WC predicts that ordered Zn₀.₅Cd₀.₅S₀.₂₅Se₀.₇₅ in #113 has a lowest photon energy hν with α ≥ 10 μm⁻¹ of 2.479 eV, a R at 589 nm of 24.61 %, a refractive index at 589 nm of 2.928, an absorption index k at 589 nm of 0.327, a refractive index at 193 nm of 1.956 and an absorption index k at 193 nm of 1.708.
GW (G₀W₀@r2SCAN) gives ordered Ge₁.₅Si₁.₅N₄ in #146 ((0001) plane strained biaxially by +0.75%) a computed E_g of 4.8 eV.
hybrid DFT (HSE06) gives ordered Hf₀.₅Zr₀.₅B₂ in #191 ((101̄0) plane strained biaxially by -1%) a density of states within about 0.2 eV of the Fermi energy of 0.091 states/eV per atom, a strain energy of 4.156 meV/atom and a mean in-plane normal stress in the tension-positive convention of -6.765 GPa.
DFT (r2SCAN) predicts that ordered Sc₀.₂₅Al₀.₇₅N in #160 ((112̄0) biaxial strain, ε_∥ = -2.25%, ε_⊥ = 0) has a CBM effective mass of 1.11 mₑ.
DFT (LDA) predicts that CoSnO₃ in #148 (under uniaxial strain of -3% in the [0001] direction, other dimensions fixed) has a density of states within about 0.2 eV of the Fermi energy of 0.886 states/eV per atom, a spin polarization near the Fermi level of -99.79 % and a largest local magnetic moment (spin contribution) of 2.536 μ_B.
B3PW91 predicts that B₂PN in #38 has a computed E_g of 1.4 eV.
rSCAN gives Hf₂TaSnS₈ in #156 a density of states within about 0.4 eV of the Fermi energy of 0.217 states/eV per atom.
DFT-PBEsol predicts that Sc₅Co₄Sb in #123 (nonmagnetic calculation) has a unit-cell edge length a of 3.074 Å, a lattice constant c of 17.09 Å, a theoretical density of 5.987 g/cc and an average nearest-neighbor distance of 2.699 Å.
DFT-PBEsol predicts that NbMoRuIr in #216 has a theoretical density of 13.27 g/cc, an average nearest-neighbor distance of 2.696 Å, a unit-cell edge length a of 6.226 Å and an average distance from the Ir site to its 8 nearest neighbors of 2.696 Å.
rVV10 gives Ti2S2SeTe in Pm a density of states within about 0.2 eV of the Fermi energy of 0.666 states/eV per atom.
rVV10 gives CSe₂ in #60 a computed smallest direct gap of 1.829 eV.
DFT-PBEsol gives InGaSSe in Pmn21 (+1% biaxial strain in the (001) plane) (remark: doubtful: it relaxed to a cell whose proportions differ from the given one's by over 8%) an average volume per atom of 23 Å³/atom.
DFT-PBEsol predicts that Co₃Si in #194 (ε_[11̄00] = +1.5%, uniaxial) has a density of states within about 0.2 eV of the Fermi energy of 1.141 states/eV per atom, a strain energy of 2.667 meV/atom and a σ (uniaxial, tension positive) of 5.471 GPa.
DFT-PBEsol predicts that Ni₂Co₃RuSi₄ in #42 has a computed E_g of 0.0 eV.
MACE-MPA-0 (machine-learned potential) predicts that ReNi₄Pd₂Zn in #115 (remark: without LO-TO splitting) has a highest optical phonon frequency at Γ of 233 cm-1.
DFT (r2SCAN) gives 1T-Nb₂CS₂ a density of states within about 0.2 eV of the Fermi energy of 0.288 states/eV per atom.
RPA@r2SCAN predicts that LaZrCo₂Ge₂ in #164 has a ΔE_f of -0.6 eV atom⁻¹.
PBEsol+DMFT predicts that FeCo in #166 (cell parameters taken from FePt) has a largest screened d-shell local moment in the paramagnetic phase of 2.541 μ_B and a max. instantaneous d moment of 2.781 μ_B.
rev-vdW-DF2 predicts that Ga₂B₂N₃As in #44 (cell parameters taken from Al₂B₂N₃As) has a CBM effective mass of 0.82 mₑ.
PBEsol+SOC gives MnRu₃Al₂ in #123 (remark: not the ground state) a density of states within about 0.2 eV of the Fermi energy of 0.643 states/eV per atom, a largest local magnetic moment (spin contribution) of 2.461 μ_B and a largest orbital moment magnitude on any atom of 0.026 μ_B.
MACE-MPA-0 (machine-learned potential) predicts that RbPrSe₂ in #166 ((101̄0) plane strained biaxially by +2.4%) has an average volume per atom of 35 Å³/atom. Experiment gives unstrained RbPrSe2 (R-3m) a volume of 32.34 Å³/atom (153 K, diffraction).
HSE06+D3(BJ) predicts that CH₇N₇O₄ in #7 ((001) plane strained biaxially by -2%) (remark: doubtful: the cell isn't fully relaxed) has an average volume per atom of 9 Å³/atom. When unstrained CH7N7O4 (Pc) is measured, the volume is 9.59 Å³/atom (293 K, diffraction).
DFT (LDA) gives CsNa₂TaSe₃O in #8 (at a pressure of 2 GPa) a m_h* (harmonic average over directions) of 1.030 mₑ.
HSE06+D3 gives C₁₇H₁₅NO₄ in #1 (at a pressure of 1.5 GPa) a computed smallest direct gap of 3.496 eV.
DFT-PBEsol predicts that C15 PuNi₂ in #227 has a theoretical density of 14.08 g/cc, an average nearest-neighbor distance of 2.612 Å, a unit-cell edge length a of 6.987 Å and an average distance from the Ni site to its 6 nearest neighbors of 2.470 Å. As measured, it has a density of 13.1 g/cm³ (Cu2Mg type, X-ray) and a = 7.115 Å (Cu2Mg type, Ni-rich, X-ray diffraction).
DFT (r2SCAN) predicts that Y₆In₂O in #225 has a unit-cell edge length a of 9.688 Å, a theoretical density of 5.691 g/cc and an average nearest-neighbor distance of 2.618 Å.
vdW-DF2 predicts that PdPtAgZn in #139 has a density of states within about 0.2 eV of the Fermi energy of 0.319 states/eV per atom.
vdW-DF-C09 predicts that TaW₃S₈ in #187 (cell parameters taken from TaW₃Se₈) has a computed E_g of 0.0 eV.
r2SCAN+D3(BJ) predicts that La2GeCl2 in R-3m (+2.4% biaxial strain in the (0001) plane) (remark: doubtful: two programs disagree under rev-vdW-DF2) has a m_h* (harmonic average over directions) of 0.871 mₑ.
optB88-vdW predicts that C₇H₅Bi in #7 has a m_h* (harmonic average over directions) of 0.598 mₑ.
DFT-PBEsol gives Rh7Al in Fm-3m (-1.5% biaxial strain in the (001) plane) a computed E_g of 0.0 eV.
HSE06+D3 predicts that SrAt₂ in #164 has an average volume per atom of 50 Å³/atom.